DFT results

[r2SCAN] Ca2ScSe3 [C2/m, No. 12]: cell parameter a = 7.041 Å, unit cell dimension b = 12.25 Å, lattice constant c = 4.044 Å, ρ = 4.210 g/cc, mean nearest-neighbour distance = 2.835 Å, average distance from Sc to its 6 nearest neighbors = 2.817 Å
[MACE-MPA-0 (machine-learned potential)] MgTiIrPt [I-4m2] (remark: without LO-TO splitting): highest Γ-point phonon frequency = 336 cm^-1
[HSE06] MoZrCrRu [P4mm]: calculated band gap = 0.00 eV
[PBEsol] Nb2TaVC4 [R-3m]: near-Fermi-level density of states (DOS, window half-width ≈ 0.2 eV) = 0.408 states/eV per atom, modulus of rigidity (Hill average) = 215.8 GPa, VRH Young's modulus = 529.8 GPa, elastic stiffness constant C11 = 599.9 GPa, elastic stiffness constant C12 = 167.5 GPa, elastic stiffness constant C13 = 206.9 GPa
[TM] ZrGe [P2_1/m, No. 11]: near-Fermi-level density of states (DOS, window half-width ≈ 0.4 eV) = 0.386 states/eV per atom
[PBEsol] Rb4HCl2Br [P2/m, No. 10], uniaxially strained by +1% along [100], zero transverse strain (remark: without LO-TO splitting): highest Γ-point phonon frequency = 432 cm^-1
[PBEsol] Au2Ag8InSb [C2/m, No. 12] (remark: doubtful): near-Fermi-level density of states (DOS, window half-width ≈ 0.4 eV) = 0.249 states/eV per atom
[vdW-DF-C09] Zr2NiGe [P2_1/m, No. 11]: near-Fermi-level density of states (DOS, window half-width ≈ 0.2 eV) = 0.953 states/eV per atom
[rSCAN] Mg2SSe [P-4m2, No. 115], (100)-plane biaxial strain: +1%: strain energy per atom = 1.363 meV/atom, half-trace of the in-plane stress tensor (compression negative) = 0.927 GPa
[PBEsol] YScIn2N4 [R-3m], at 10 GPa: mean atomic volume = 12.0 Å³ per atom
[PBEsol] K2AcLaS4 [P2/m] (remark: without LO-TO splitting): highest Γ-point phonon frequency = 251 cm^-1
[PBEsol] cubic Mg2Ge: modulus of rigidity (Hill average) = 42.79 GPa, VRH Young's modulus = 101.3 GPa, elastic stiffness constant C11 = 113.0 GPa, elastic stiffness constant C12 = 23.70 GPa, elastic stiffness constant C44 = 41.61 GPa, ν_VRH = 0.184; vs experiment: shear modulus 46.9 GPa (single crystal, isotropic average of measured single-crystal elastic constants), C11 117.9 GPa (sound velocities), C12 23 GPa (single crystal, 298 K, adiabatic), C44 47 GPa (single crystal, 298 K, adiabatic)